First-principles data

With WC, we obtain for a 2D form of chromium tribromide (+1.5% in-plane biaxial strain) a magnetization M of 0.75 μB per atom.

With HSE06 hybrid DFT, we obtain for KCrAs2S7 (#5) (+2.4% biaxial strain parallel to (001)) a magnetization M of 0.27 μB per atom.

With r2SCAN+rVV10, we obtain for Ni (Fm-3m) a magnetization M of 0.72 μB per atom. Experimentally, it has a saturation moment per atom of 0.606 μB (at absolute zero).

Calculations on CoV2O5 (Cc) with r2SCAN meta-GGA yield a magnetization M of 0.62 μB per atom.

With DFT (PBEsol), we obtain for Sr2RuNbO6 (I4/m) a magnetization M of 0.10 μB per atom.

With r2SCAN meta-GGA, we obtain for barium vanadium sulfide (#194) a magnetization M of 0.18 μB per atom.

With PBE+U, we obtain for Zn3InCrO6 (#160) a magnetization M of 0.27 μB per atom.

Calculations on L21 Ni2MnSn (-0.8% biaxial strain parallel to (111)) with DFT-LDA yield a magnetization M of 0.92 μB per atom. As measured, unstrained Ni2MnSn (Heusler, Fm-3m) has a saturation moment per atom of 1.01 μB (10 K).

Calculations on Sr2RuSnO6 (#12) (-1% biaxial strain parallel to (100)) with DFT (PBE) yield a magnetization M of 0.20 μB per atom.

Calculations on NaY2FeO6 (R-3) with TPSS yield a magnetization M of 0.30 μB per atom.

With DFT (PBE), we obtain for FeCoNi (Imm2) (+2% biaxial strain in the (001) plane) a magnetization M of 1.64 μB per atom. Experiment gives unstrained Fe0.333Co0.333Ni0.333 (alloy, Fm-3m) a saturation moment per atom of 1.702 μB (5 K, SQUID magnetometry).

With DFT (PBE), we obtain for CoNi2Al (#166) a magnetization M of 0.56 μB per atom.